DFT results

PET-OMAD-S (machine-learned potential) gives In7Au4Sb (Amm2) (+3% uniaxial strain along [010]) a V/N of 23.7 Å3/atom.

LDA gives BP (P63/mmc) a V/N of 15.4 Å3/atom. As measured, BP (F-43m) has a volume of 11.68 Å³/atom (diffraction).

PBE gives half-Heusler BiPdY (+3% uniaxial strain along [110]) a V/N of 25.6 Å3/atom.

PBE+D3(BJ) gives TaVS5 (Pmm2) a V/N of 23.8 Å3/atom.

PBEsol gives Ge4Si3 (R3m) (-2.4% biaxial strain in the (0001) plane) a V/N of 20.7 Å3/atom.

PBEsol predicts that TaSbSe5 (I4mm) has a V/N of 44.7 Å3/atom.

PBEsol predicts that ZrSb2O (Cmmm) has a V/N of 23.6 Å3/atom.

PBE gives HfTiN2 (C2/m) a V/N of 10.7 Å3/atom.

PET-OMat-S (machine-learned potential) gives MoLa2SbSe2 (P-4m2) (at 2 GPa) a V/N of 26.4 Å3/atom.

PBEsol predicts that Al2Ga3AsSb4 (Cm) (-1% biaxial strain in the (001) plane) has a V/N of 27.3 Å3/atom.

LDA predicts that dyscrasite (Ag3Sb) (Pmm2) has a V/N of 18.2 Å3/atom. In experiments on Ag3Sb (Pmm2), the volume is 18.93 Å³/atom (diffraction).

MACE-MPA-0 (machine-learned potential) predicts that ordered CsBr0.5I0.5 (P4/mmm) (-0.5% biaxial strain in the (001) plane) has a V/N of 46.0 Å3/atom.

GFN1-xTB (tight binding) gives InGa3O6 (R-3) (R-3 order with 12% unlike pairs) a V/N of 11.1 Å3/atom.

PBEsol gives Al2GaInPAs3 (Amm2) a V/N of 23.4 Å3/atom.

PBE+D3(BJ) gives KAgSnF6 (F-43m) a V/N of 19.3 Å3/atom.

Stillinger-Weber (force field) gives Hg2ZnTe3 (C2) (+2% biaxial strain in the (001) plane) (remark: doubtful: it relaxed to a cell whose proportions differ from the given one's by over 8%) a V/N of 29.8 Å3/atom.

PBE+D3(BJ) predicts that ordered Hf0.25Zr0.75Se2 (P-3m1) has a V/N of 24.3 Å3/atom.

r²SCAN gives KScPb2S6 (Amm2) a V/N of 31.3 Å3/atom.

PW91 gives B2 NiGa (Pm-3m) a V/N of 12.4 Å3/atom. In the lab, it shows a volume of 12.02 Å³/atom (diffraction).

MACE-MPA-0 (machine-learned potential) gives ZnNi4Mn2Ge (C2/m) (+2.4% uniaxial strain along [001]) a V/N of 12.2 Å3/atom.

MACE-MPA-0 (machine-learned potential) predicts that Cu2O (Pn-3m) has a V/N of 13.2 Å3/atom. In the lab, it shows a volume of 12.97 Å³/atom (diffraction).

LDA predicts that 3R-WS2 (R3m) has a V/N of 16.9 Å3/atom. In the lab, WS2 (R3m) shows a volume of 17.74 Å³/atom (diffraction).

PW91 gives NiMo (R-3m) a V/N of 13.6 Å3/atom.

r²SCAN gives NiCo2Ir (P4/mmm) (remark: doubtful) a V/N of 12.0 Å3/atom.